## O4Rb4Ti [P-1]
HSE06 hybrid DFT results
calculated band-gap energy: 4.31 eV

## Al2Sr [Imma]
DFT (PBE) results
calculated band-gap energy: 0.00 eV

## Ga2MgO4 [R3m]
evGW0 results
calculated band-gap energy: 5.54 eV

## AsNbRu [P-62m]
r2SCAN meta-GGA results
calculated band-gap energy: 0.00 eV

## Ga2Ir2La [P4/nmm]
DFT (PBE) results
calculated band-gap energy: 0.00 eV

## AuLaSb2 [P4/nmm]
r²SCAN+rVV10 results
calculated band-gap energy: 0.00 eV
experimental value: band gap 0 eV (a metal, no gap)

## Ca4GeN4 [P-43n]
HSE06 hybrid DFT results
calculated band-gap energy: 3.79 eV

## zircon-type O4VY
HSE06 hybrid DFT results
calculated band-gap energy: 4.49 eV
experimental value: band gap 3.8 eV (zircon, single crystal, optical absorption and reflectance)

## CeN [Fm-3m]
HSE06 hybrid DFT results
calculated band-gap energy: 0.00 eV
experimental value: band gap 0 eV (a metal, no gap)

## LaMg2 [P63/mmc]
r2SCAN meta-GGA results
calculated band-gap energy: 0.00 eV
experimental value: LaMg2 (C15, Fd-3m): band gap 0 eV (a metal, no gap)

## Au2SnZr [Fm-3m]
r2SCAN meta-GGA results
calculated band-gap energy: 0.00 eV

## TlLuS2 [R3m]
r²SCAN+rVV10 results
calculated band-gap energy: 1.39 eV